Within GGA-PBE, NdCuSi in P63/mmc is found to have a V/N of 20.4 Å³ per atom. Experiment gives it a volume of 20.01 Å³/atom (diffraction).

Within r2SCAN+U, La4Fe3O12 in R-3 (remark: the magnetic order is undecided) is found to have a largest local moment of 3.64 μ_B, a magnetisation μ0M of 0.62 T, a magnitude of the spin polarisation P at the Fermi energy of 100 % and an energy advantage of parallel spin alignment over the best alternative arrangement of 0.0 meV per magnetic atom.